Crystal & Symmetry & Theory & Result & experiment \\
\hline
orthorhombic lutetium chromite & - & r²SCAN+U & maximum magnetic moment on an individual atom 2.38 Bohr magnetons; magnetisation μ$_{0M}$ 0.00 T; min(E$_{non}$-FM) − E$_{FM}$ -18 meV per magnetic atom & ordered moment 2.51 μB (for Cr, 4.2 K) \\
LiNbSe$_2$ & #194 & HSEsol & heat of formation -1.29 eV atom⁻¹ & - \\
Cu$_3$S$_2$Tl & #194 & HSE & computed smallest direct gap 1.69 eV; calculated density 4.71 g/cm^3; formation energy with respect to competing phases 24 meV/atom & - \\
InMg$_3$NaTe$_5$ & #4 & r²SCAN+rVV10 & heat of formation -0.89 eV atom⁻¹ & - \\
Bi$_2$Se$_4$Sr & #122 & HSE & computed smallest direct gap 2.01 eV & - \\
Li$_2$Mn$_3$NiO$_8$ & #166 & r²SCAN+rVV10 & maximum magnetic moment on an individual atom 2.51 Bohr magnetons; magnetisation μ$_{0M}$ 0.61 T; min(E$_{non}$-FM) − E$_{FM}$ -43 meV per magnetic atom & LiNi0.5Mn1.5O4 (P4332): ordered moment 2.8 μB (for Mn, at 5 K, by neutron diffraction, on a powder); LiNi0.5Mn1.5O4 (cation-ordered cubic spinel, P4332): saturation moment per atom 0.4571 μB (powder, 2 K, VSM magnetization isotherm) \\
Mn$_4$NiPt$_3$ & #123 & GGA-PBE & volume 13.9 Å³/atom & - \\
B2O3 & I213 & HSE & computed bandgap 8.50 eV & B2O3 (amorphous): optical gap 7.2 eV \\